yttrium lutetium tantalum oxide YLuTa2O8 (space group P2), -2.4% biaxial strain in the (010) plane
functional: DFT (r2SCAN)
electron band mass: 1.74 m_e

B6AsSb5 (space group Cm)
functional: DFT-PBEsol
electron band mass: 0.31 m_e

PHF2 (space group P212121), -1% biaxial strain in the (001) plane
functional: r2SCAN+D3(BJ)
remark: doubtful
electron band mass: 0.75 m_e

GeZrSi2O8 (space group I-4)
functional: DFT-PBE
electron band mass: 0.42 m_e

tausonite (strontium titanium trioxide), +0.75% biaxial strain in the (001) plane
functional: DFT (LDA)
electron band mass: 0.52 m_e
experimental value: SrTiO3 (Pm-3m): electron mass 1.5 mₑ (a cyclotron mass, at a low temperature, by quantum oscillations, on electron-doped single crystals)

B3NPAs (space group P3m1)
functional: DFT (r2SCAN)
electron band mass: 0.29 m_e

anatase-type SnO2 (space group I41/amd)
functional: DFT-PBE
electron band mass: 0.22 m_e
experimental value: SnO2 (P42/mnm): electron mass 0.3 m_e (density-of-states)

CaZnW2O8 (space group P2)
functional: DFT-PBE
electron band mass: 2.92 m_e